Simulation summary

La3Ge2Si4 (C2/m) by r²SCAN => volume 22.6 Å³/atom
F8 In2 Ti1 (C2/m) by r2SCAN+U+rVV10 => volume 15.2 Å³/atom
Ca2CuAu3Zn4 (P-4m2) by r²SCAN => volume 19.2 Å³/atom
C₁₂H₈MnN₄S₂ (C2/c) by r2SCAN+rVV10 => volume 11.6 Å³/atom
Ag3 Pd4 Zn2 (C2/m) by r²SCAN => volume 15.3 Å³/atom
Fe9Ti3O16 (Pnnm) by r2SCAN+U => volume 11.1 Å³/atom
Ba3 Ca4 Mg1 (P4/mmm) by r²SCAN => volume 48.5 Å³/atom
Ca1 Rb6 Te4 (P6₃mc) by r2SCAN+rVV10 => volume 45.9 Å³/atom
Ba1 Br3 Tl1 (Cmcm) by r2SCAN+rVV10 => volume 37.8 Å³/atom
K2CeSb2S6 (C2/m) by r2SCAN+rVV10 => volume 28.1 Å³/atom
K2CaUS4 (P2/m) by r2SCAN+rVV10 => volume 26.3 Å³/atom
Nb2Mo4Zn3C3 (C2/c) by r²SCAN => volume 13.5 Å³/atom
Ge1 Ir2 Ti1 (I4/mmm) by r²SCAN => volume 14.4 Å³/atom
MgPoO3 (Pnma) by r²SCAN => volume 12.1 Å³/atom
I8 Pb3 Sr1 (R3̄m) by r2SCAN+rVV10 => volume 43.4 Å³/atom
Mg4 Pd7 Si6 (Im3̄m) by r²SCAN => volume 15.3 Å³/atom
Ag1 Ca3 Sn3 (C2/m) by r²SCAN => volume 28.0 Å³/atom
Ca2 Cu2 Si1 (C2/c) by r²SCAN => volume 19.5 Å³/atom
Cl6 In1 Na1 Tl2 (I4/m) by r2SCAN+rVV10 => volume 26.7 Å³/atom
B2 Fe1 O6 Pb1 (R3̄) by r2SCAN+U => volume 10.8 Å³/atom
La2 Ni1 Zn3 (Pmm2) by r²SCAN => volume 21.9 Å³/atom
C₂₆H₂₂Ag₂F₁₄O₄S₂ (P1̄) by r2SCAN+rVV10 => volume 10.6 Å³/atom
Al4 Ga4 Zn1 (I4/mmm) by r²SCAN => volume 16.5 Å³/atom
Br3 Mn1 Na1 (Ama2) by r2SCAN+U+rVV10 => volume 31.7 Å³/atom
Ca1 Hf2 N4 Zn1 (Cmcm) by r²SCAN => volume 12.5 Å³/atom
CoNiSn2 (P2/m) by r²SCAN => volume 17.0 Å³/atom
Sm2Mn2Fe15 (R-3m) by r²SCAN => volume 14.2 Å³/atom
Ag2 B2 Ni1 O6 (C2/m) by r2SCAN+U => volume 10.7 Å³/atom
Ga1 La2 Ni1 (P2₁/m) by r²SCAN => volume 25.6 Å³/atom
Ca1 In2 Rh2 (P4/mbm) by r²SCAN => volume 19.0 Å³/atom
C₁₂H₂₆Cl₄N₂O₂Pt (P1̄) by r2SCAN+rVV10 => volume 10.2 Å³/atom [experiment: volume = 10.80 Å³/atom (293 K, diffraction)]
Ba1 Ga3 In1 (I4mm) by r²SCAN => volume 24.5 Å³/atom